First-principles data

## 1T-titanium ditelluride in No. 164
PBE+D3(BJ) results
volume: 25.1 A^3/atom
observed: volume 26.76 Å³/atom (diffraction)

## cubic ZrO2 in Fm-3m, at 16 GPa
PBE results
volume: 10.5 A^3/atom
observed: ZrO2 (Fm-3m) at ambient pressure: volume 11.34 Å³/atom (diffraction)

## Zn3S2Se in Cm, Cm order
Stillinger-Weber (force field) results
volume: 21.0 A^3/atom

## Ag3Sb in Pm-3m
optB88-vdW results
volume: 20.0 A^3/atom
observed: Ag3Sb (Pmm2): volume 18.93 Å³/atom (diffraction)

## TaNb<sub>2</sub>P<sub>3</sub> in No. 12
PBEsol results
volume: 15.7 A^3/atom

## In<sub>4</sub>P<sub>2</sub>AsSb in No. 25
GFN1-xTB (tight binding) results
volume: 28.7 A^3/atom

## SnGe<sub>3</sub> in No. 186, uniaxial strain ∥ [0001]: -3%
PET-OMat-S (machine-learned potential) results
volume: 26.6 A^3/atom

## rock-salt magnesia, (111) plane strained biaxially by +3%
LDA results
volume: 9.6 A^3/atom
observed: unstrained MgO (Fm-3m): volume 9.33 Å³/atom (diffraction)

## Cd<sub>3</sub>HgZn<sub>2</sub>Te<sub>6</sub> in No. 156
PBE results
volume: 34.2 A^3/atom

## ZrGeSi<sub>2</sub>S<sub>8</sub> in No. 82
MACE-MPA-0 (machine-learned potential) results
volume: 19.7 A^3/atom

## PbGe in No. 186, (11-20) plane strained biaxially by +1.5%
LDA results
volume: 29.8 A^3/atom

## neodymium sesquiselenide (Nd<sub>2</sub>Se<sub>3</sub>) in No. 164
SevenNet-0 (machine-learned potential) results
volume: 28.9 A^3/atom

## WSSe in No. 164, uniaxial strain ∥ [1-100]: +2.4%
PET-MAD-S 1.6+D3(BJ) (machine-learned potential) results
volume: 19.6 A^3/atom

## TiTaNbC<sub>3</sub> in No. 156, (10-10) plane strained biaxially by +0.75%
LDA results
volume: 10.6 A^3/atom

## Cu3Au-type HfRh<sub>3</sub>, at a pressure of 12 GPa
RPBE results
volume: 14.9 A^3/atom
observed: HfRh3 (Pm-3m) at ambient pressure: volume 14.96 Å³/atom (diffraction)

## Pd<sub>3</sub>PtAl<sub>3</sub>Ge in No. 146, (0001) plane strained biaxially by +0.8%
PET-OMAD-S (machine-learned potential) results
volume: 14.6 A^3/atom

## Ge<sub>2</sub>Bi<sub>2</sub>Te<sub>5</sub> in No. 8, (010) plane strained biaxially by +1%
PET-OMAD-S (machine-learned potential) results
volume: 31.9 A^3/atom

## B2 CoFe in No. 221
AM05 results
volume: 11.0 A^3/atom
observed: volume 11.66 Å³/atom (diffraction)

## wurtzite zinc sulphide in No. 186
SevenNet-0 (machine-learned potential) results
volume: 20.3 A^3/atom
observed: volume 19.81 Å³/atom (diffraction)

## Ga2InP2Sb in P3m1
RPBE results
volume: 26.5 A^3/atom

## ZrS2 in P21/c
PET-MAD-S 1.6 (machine-learned potential) results
volume: 20.9 A^3/atom

## InGa3P4 in Cm
PBEsol results
volume: 21.4 A^3/atom

## RuCo<sub>2</sub>NiSi<sub>8</sub> in No. 12
PBEsol results
volume: 13.1 A^3/atom

## HfZrGe<sub>2</sub>O<sub>8</sub> in No. 8
PBE results
volume: 12.6 A^3/atom